Computed values

With r2SCAN, we obtain for ThIrGe2 (space group Cmcm) a theoretical density of 11.75 g/cm³, a decomposition energy ΔE_d (compound minus competing phases) of 24 meV per atom, a cohesive energy of 6.04 eV atom⁻¹ and a density of states at the Fermi energy of 0.43 per eV per atom.

With PBEsol, we obtain for a 2:1 mixed CN/CH3 monolayer on the carbon face of cubic (3C) SiC(111) at a strain of +0.8% (remark: counted from the hydrogen-terminated face) a change in surface stress of -2.68 N/m.

Calculations on Ba2SbH (space group P4/nmm) with r2SCAN+rVV10 yield a theoretical density of 5.21 g/cm³, a decomposition energy ΔE_d (compound minus competing phases) of -46 meV per atom and a cohesive energy of 3.52 eV atom⁻¹.

Calculations on ZrBi (space group Cmcm) with r2SCAN yield a theoretical density of 9.83 g/cm³, a decomposition energy ΔE_d (compound minus competing phases) of -58 meV per atom, a cohesive energy of 4.46 eV atom⁻¹ and a density of states at the Fermi energy of 0.62 per eV per atom.

With r2SCAN, we obtain for Ag2CdGeS4 (space group Pmn21) a total magnetic moment per atom of 0.00 μ_B/atom.

With r2SCAN, we obtain for the (010) surface of Sr3Pd2As3 (space group Cmcm) an electron work function of 3.30 eV.

With our DFT code (PBEsol), we obtain for Si: silicon with 2 C and 1 Ni added, and 1 Si removed, structure 7ec947 an energy relative to the initial configuration of 0.94 eV.

Calculations on SnS, doped with 10^18.1 cm⁻³ Na, grown at 350 °C with anion share 1 and 10^−4 bar of hydrogen, annealed at 350 °C with VASP (PBEsol with hybrid band edges) (remark: hydrogen from H2 or its compound with the anion, whichever gives it the lower chemical potential; in holes, at the solubility limit) yield a log10 of the doping limit per cubic centimeter of 19.86.

With PBE, we obtain for the (110) surface of BaCa3Au4 (space group P4/mmm) an electron work function of 2.70 eV.

Calculations on YRu3B2 (space group P6/mmm) with r2SCAN yield a theoretical density of 8.76 g/cm³, a decomposition energy ΔE_d (compound minus competing phases) of 9 meV per atom, a cohesive energy of 6.39 eV atom⁻¹ and a density of states at the Fermi energy of 0.61 per eV per atom.

With r2SCAN with independent particles and HSE06's gap, at long wavelengths, we obtain for rock-salt BaS (space group Fm-3m) (gap: HSE06, wavelength: 589, thickness: 500) a long-wavelength refractive index (IPA) of 2.08 and an IPA birefringence Δn(0) in the static limit of 0.000. In the lab, it shows a refractive index of 2.155 (at 589 nm).

With r2SCAN, we obtain for Zn4P6N12S (space group I-43m) a theoretical density of 3.93 g/cm³, a decomposition energy ΔE_d (compound minus competing phases) of -82 meV per atom and a cohesive energy of 4.45 eV atom⁻¹. Measurements on it find a density of 3.86 g/cm³ (cubic, X-ray density from lattice parameter).

With r2SCAN, we obtain for L12 erbium trialuminide an E_form of -0.46 eV atom⁻¹.

With PET-MAD, by classical dynamics, we obtain for Cu2ZrGeS4 (space group Pm) (element: Cu, temperature: 600, vacancies: 0) an activation energy of copper self-diffusion in the pristine crystal from universal-potential molecular dynamics of 0.44 eV.

With B3LYP-D3(BJ) saddle energies with OrbMol vibrations in transition-state theory and a hole-coating simulation, we obtain for GeHMe2(N1CCC1), 110 °C a log10 of the exposure required for full coverage of the hole, in Pa·s of 2.45.

Calculations on DyGa3 (space group Pm-3m) with BEEF-vdW yield an E_form of -0.52 eV atom⁻¹.

With r2SCAN, we obtain for Sr3Sc2O6 (space group R-3c) a theoretical density of 4.76 g/cm³, a decomposition energy ΔE_d (compound minus competing phases) of 25 meV per atom and a cohesive energy of 6.15 eV atom⁻¹.

With HSE06, we obtain for BeTe (space group P42/mnm) an average volume per atom of 23.5 Å³/atom.

With r2SCAN, we obtain for CaBe2N2 (space group I4/mcm) a theoretical density of 2.73 g/cm³, a decomposition energy ΔE_d (compound minus competing phases) of -92 meV per atom and a cohesive energy of 5.13 eV atom⁻¹.

Calculations on 4H-SiC, doped with 10^16.2 cm⁻³ Al, grown at 1400 °C with anion share 0.9 and 10^−4 bar of hydrogen, annealed at 1250 °C with VASP (PBEsol) (remark: hydrogen from H2 or its compound with the anion, whichever gives it the lower chemical potential; an upper limit) yield a base-10 logarithm of the compensating charge per cubic centimeter of 12.

Calculations on MgGeS3 (space group Cc) with r2SCAN yield an E_form of -0.87 eV atom⁻¹.

With r2SCAN, we obtain for Pr2Co2B2Cl (space group P-4m2) an average volume per atom of 17.5 Å³/atom.

Calculations on garnet phosphor {Lu9Y3}[Al8](Al12)O48 activated with cerium with ΔSCF with PBEsol yield an emission energy E_em of 2.476 eV.

Calculations on a 20-µm-thick 4H-BN layer with a doping concentration of 4 × 10¹⁵ cm⁻³ with Quantum ESPRESSO (PBE) (remark: an upper limit) yield a tunneling current density at breakdown (log10) of -20 A/cm².

With PBE, we obtain for 1T-ZrTe2 (space group P-3m1) a total magnetic moment per atom of 0.00 μ_B/atom.

Calculations on LuAlCO(01-12) surface (space group R-3m) with r2SCAN yield a γ_surf of 1.48 J/m^2.

With r2SCAN, we obtain for the (210) surface of AuGa (space group Pnma) a γ_surf of 0.85 J/m^2.

With r2SCAN+rVV10, we obtain for GaZrSe (space group I4/mmm) a theoretical density of 6.95 g/cm³, a decomposition energy ΔE_d (compound minus competing phases) of 29 meV per atom, a cohesive energy of 5.01 eV atom⁻¹ and a density of states at the Fermi energy of 0.43 per eV per atom.

Calculations on half-Heusler TiIrSn with r2SCAN yield a total magnetic moment per atom of 0.32 μ_B/atom.

With r2SCAN, we obtain for Zr2Ga (space group I4/mcm) a total magnetic moment per atom of 0.00 μ_B/atom.

With HSE06, we obtain for perovskite KTO a computed E_g (direct) of 4.25 eV. Experiment gives it a smallest direct gap of 4.35 eV (single crystal, spectroscopic ellipsometry).

With r2SCAN, we obtain for InZrS2 (space group R-3m) an E_form of -1.32 eV atom⁻¹.